When Mo3 S8 Ta1 [P6̄m2, #187] is calculated with PBE+D3(BJ), the formation energy from the elements is -1.05 eV atom⁻¹.

When ideal beta-cristobalite GeO2 [Fd-3m] is calculated with DFT (LDA), the lowest zone-center optical phonon frequency (negative if imaginary) is -147.0 1/cm, the relative permittivity εr (electronic contribution, averaged over directions) is 2.356, the static refractive index n(0) averaged over directions is 1.535 and the refractive index difference ne − no is 0.000. Experimentally, GeO2 (P42/mnm) has an electronic permittivity of 4.4 (along c). Experimentally, GeO2 (hexagonal, P3121) has a size of the birefringence of 0.04. Experimentally, GeO2 (quartz, P3121) has a refractive index of 1.735.

We ran DFT-PBE on L10 CoPt (pressurized to 6 GPa) and found that its net spin moment is 1.09 μB/atom. In experiments on CoPt (P4/mmm) at ambient pressure, the net moment is 1.2 μB/atom.

When Nb1 O4 Y1 [P2/c, #13] (-1% (010) biaxial strain) is calculated with DFT-PBEsol, the volume is 11.9 Å³ per atom. In the lab, unstrained Nb1 O4 Y1 (C2/c) shows a volume of 12.22 Å³/atom (diffraction).

When NbFeSb half-Heusler is calculated with DFT-r2SCAN, the formation energy from the elements is -0.27 eV atom⁻¹.

When Fe4 Ni1 [Fmmm, #69] is calculated with EAM (force field), the lowest zone-center optical phonon frequency (negative if imaginary) is 27.83 1/cm.

When ordered Sn₀.₂₅Ge₀.₇₅C [R3̄m, #166] is calculated with DFT-PBE, the computed energy band gap is 0.18 eV.

When ordered Hg₀.₅Zn₀.₅Se [P3m1, #156] (-0.5% (0001) biaxial strain) is calculated with DFT-PBEsol, the computed energy band gap is 0.00 eV.

When ordered Ta₀.₂₅Nb₀.₇₅Sb [Pmm2, #25] is calculated with DFT-PBE (remark: without LO-TO splitting), the maximum zone-center phonon frequency (no LO-TO splitting) is 229 1/cm.

We ran DFT-PBEsol on GeTeO4 [Cmmm] and found that its lattice parameter a is 6.755 Å, its b lattice parameter is 6.805 Å, its c-axis length is 3.104 Å, its ρ is 6.150 g/cm³ and its avg. NN distance rNN is 1.960 Å.

We ran EAM (force field) on Ni1 Zr1 [P4/nmm, #129] (pressurized to 7.5 GPa) (remark: doubtful: it relaxed to a cell whose proportions differ from the given one's by over 8%) and found that its volume is 15.1 Å³ per atom. Experiment gives Ni1 Zr1 (Cmcm) at ambient pressure a volume of 16.65 Å³/atom (diffraction).

When 33R-SiC [R3m, #160] (uniaxially strained by -3% along [11̄00]) is calculated with PET-OMat-S (machine-learned potential), the E_strain is 13.72 meV atom⁻¹ and the axial stress under uniaxial loading (tensile positive) is -14.03 GPa.

We ran GFN1-xTB (tight binding) on W3MoSSe7 [P3m1] (-1% biaxial strain in the (0001) plane) (remark: doubtful: it relaxed to a cell whose proportions differ from the given one's by over 8%) and found that its hole effective mass (harmonic mean over directions) is 1.124 mₑ, its E_strain is 2.318 meV atom⁻¹ and its average in-plane stress (tensile positive) is -2.008 GPa.

When Ag1 Se1 [C2/c, #15] is calculated with DFT (LDA), the volume is 20.1 Å³ per atom.

When Bi1 Na1 S2 [R3̄m, #166] is calculated with HSEsol, the computed energy band gap is 2.07 eV. In the lab, Bi1 Na1 S2 (alloy, Fm-3m) shows a band gap of 1.4 eV (nanostructure, optical absorption).

We ran DFT-PBEsol on C1 Hf1 Mo1 N1 [P6̄, #174] (pressurized to 4 GPa) and found that its volume is 11.5 Å³ per atom.

When Al1 As2 Ga2 N1 [I4̄m2, #119] is calculated with DFT-r2SCAN, the volume is 18.4 Å³ per atom.

We ran TPSS on ordered Cd₀.₅Hg₀.₅Te [P3m1, #156] (+1% (0001) biaxial strain) and found that its volume is 36.9 Å³ per atom.

We ran DFT (LDA) on SrBaHf2O6 [P4/mmm] and found that its computed energy band gap is 3.57 eV.

When Mo2 Nb2 S5 Se3 [P3m1, #156] is calculated with GFN1-xTB (tight binding), the electronic DOS in a window of about ±0.4 eV centered on the Fermi energy is 0.497 states/eV per atom.

We ran DFT-PBE on K1 La1 Nb2 O6 [P4/mmm, #123] and found that its volume is 13.3 Å³ per atom.

We ran DFT-PBE on TaNb3N4 [C2] (remark: doubtful: the k-points may have missed a band edge, or a crossing of bands) and found that its hole effective mass (harmonic mean over directions) is 0.808 mₑ.

We ran vdW-DF-cx on LaGe2 [I4/mmm] and found that its electronic DOS in a window of about ±0.2 eV centered on the Fermi energy is 0.507 states/eV per atom and its average Fermi velocity is 6.253 10⁵ m/s.

We ran PBE+D3(BJ) on Pt1 S4 Sn1 [P3m1, #156] (+1.6% (0001) biaxial strain) and found that its lattice parameter a is 3.668 Å, its c-axis length is 10.73 Å, its ρ is 5.872 g/cm³, its avg. NN distance rNN is 2.498 Å, its minimum distance from S to its nearest neighbors is 2.414 Å and its maximum first-shell bond length around sulfur is 2.584 Å.

When Ba2 O6 Ta1 Ti1 [P4/mmm, #123] is calculated with SevenNet-l3i5 (machine-learned potential), the lowest zone-center optical phonon frequency (negative if imaginary) is 89.27 1/cm.

When LiCuIn2S4 [I-4] is calculated with PET-OMAD-S (machine-learned potential), the formation energy from the elements is -0.73 eV atom⁻¹.

We ran DFT (LDA) on Ca2 O6 Pb1 Zr1 [P4/mmm, #123] and found that its second-order elastic constant C13 is 77.99 GPa, its second-order elastic constant C33 is 321.5 GPa, its second-order elastic constant C44 is 48.61 GPa, its Hill-averaged Poisson ratio is 0.308, its aggregate compressional wave velocity VP is 6.703 km/s and its transverse acoustic velocity vT in polycrystalline form is 3.530 km/s.

When Nb1 Ni1 [P6̄m2, #187] is calculated with DFT-PBEsol, the volume is 14.1 Å³ per atom.

We ran PET-OMAD-S (machine-learned potential) on Ge1 N4 Si2 [Pm, #6] (+1.2% (100) biaxial strain) and found that its E_strain is 3.876 meV atom⁻¹ and its average in-plane stress (tensile positive) is 4.658 GPa.

We ran DFT-PBEsol on In2AlGaAs3Sb [Amm2] (Amm2 order with 50% unlike pairs) and found that its ρ is 5.203 g/cm³, its avg. NN distance rNN is 2.544 Å, its lattice parameter a is 8.457 Å, its b lattice parameter is 8.477 Å and its c-axis length is 11.98 Å.

We ran Stillinger-Weber (force field) on Cd3Zn3S5Se [Cm] and found that its bulk elastic modulus is 70 GPa.

When As1 Ge2 Sb1 Te5 [P3m1, #156] (+1% (0001) biaxial strain) is calculated with rev-vdW-DF2, the lattice parameter a is 4.254 Å, the c-axis length is 16.72 Å, the ρ is 6.208 g/cm³, the avg. NN distance rNN is 2.969 Å, the minimum distance from Ge to its nearest neighbors is 2.974 Å and the maximum first-shell bond length around germanium is 3.024 Å.